Simulation summary

crystal	space group	system	functional	V/N [Å³ per atom]	lab value
GaB3As4	R3m	10 GPa	r2SCAN meta-GGA	14.6	-
CuPd2In3	P-3m1	-	DFT-LDA	16.4	-
Li2GeSSe2	Cmc21	-	PET-OMAD-S (machine-learned potential)	22.2	-
L12 MnPt3	Pm-3m	-	DFT (PBEsol)	14.5	volume = 14.83 Å³/atom (diffraction)
MgHg3Te4	P-43m	-	WC	34.6	-
CsNaCdTe2 (cesium sodium cadmium telluride)	I-4m2	-	BLYP	40.6	-
AlB3As4	R3m	-	DFT-LDA	15.3	-
SnBi2Se2Te2	R3m	-	GFN1-xTB (tight binding)	26.5	-
Nb3RuCN2	Imm2	-	r2SCAN meta-GGA	11.7	-
Rb2TeO4	I-42m	-	DFT (PBEsol)	29.3	-
intermetallic Hf5Pd	P4/mmm	-	DFT (PBEsol)	20.2	-
CoRh3Si8 (cobalt rhodium silicide)	Pm-3m	-	r2SCAN meta-GGA	14.3	-